First-principles data

Compound  Space group  Case  measured  Theory  Result
HfZrN2  P4/mmm, no. 123  6 GPa  -  GGA-PBEsol  lattice parameter a 3.177 angstrom; lattice constant c 4.489 angstrom; crystal density 10.91 g cm⁻³; average nearest-neighbour interatomic distance 2.245 angstrom; shortest Zr nearest-neighbour distance 2.245 angstrom; maximum first-shell bond length around zirconium 2.247 angstrom
TiSnSSe3  -  freestanding sheet, ε = +2% along the shortest lattice translation, zero transverse strain  -  GGA-PBE  calculated band gap Eg 0.00 eV
Co3Pd  P-6m2, no. 187  -  -  r²SCAN  density of states within about 0.2 eV of the Fermi energy 0.779 states/eV per atom; average Fermi velocity 3.623 10⁵ m/s; spin polarization around the Fermi energy -66.03 %; largest local magnetic moment (spin contribution) 1.993 μB
LiAg2  Fd-3m  +2% biaxial strain in the (001) plane  -  GGA-PBE  crystal density 6.124 g cm⁻³; average nearest-neighbour interatomic distance 2.898 angstrom; shortest Li nearest-neighbour distance 3.185 angstrom; maximum first-shell bond length around lithium 3.399 angstrom; (001) out-of-plane strain -2.404 %
LaScFe4  F-43m, no. 216  +1% strain applied along the [001] axis  -  PET-OMat-S (machine-learned potential)  mean atomic volume 16.0 Å³/atom
WMoTe4  P-3m1, no. 164  -  -  optB86b-vdW  calculated band gap Eg 0.73 eV
B2 TiRu  Pm-3m, no. 221  -  volume = 14.47 Å³/atom (diffraction)  CHGNet 0.3.0 (machine-learned potential)  mean atomic volume 14.7 Å³/atom
Zr3Si3N8  R3, no. 146  ε = +1% along [0001], all other strain components zero  -  GGA-PBE  hole effective mass mh* harmonically averaged over directions 2.103 m_e; strain-induced change in total energy 1.286 meV per atom; uniaxial stress (tension positive) 3.530 GPa
AgNO3  R-3c, no. 167  -  -  r²SCAN  calculated band gap Eg 2.07 eV
PbSiCSn  Pmm2, no. 25  -  -  rev-vdW-DF2  maximum first-shell bond length around silicon 1.835 angstrom
TiSb  Fm-3m, no. 225  -  TiSb (P63/mmc): volume = 22.91 Å³/atom (diffraction)  GGA-PBEsol  mean atomic volume 21.1 Å³/atom
In2Sb2SeSTe4  Imm2, no. 44  -  -  PET-OMat-S (machine-learned potential)  softest optical mode frequency at q = 0 (negative if unstable) -60.86 1/cm
Pb2NiN2  I4/mmm, no. 139  -  -  rev-vdW-DF2  mean atomic volume 17.4 Å³/atom
HfTi3Si3Ge  Pm, no. 6  -  -  GGA-PBEsol  mean atomic volume 15.4 Å³/atom
C  -  freestanding sheet, uniaxial strain of +1.2% in the sheet plane, transverse to the shortest primitive vector  -  SCAN  ionization potential (IP) 4.28 eV
NbWS4  P-6m2, no. 187  biaxially strained by +1% in the (0001) plane  -  PBE+D3(BJ)  softest optical mode frequency at q = 0 (negative if unstable) 26.84 1/cm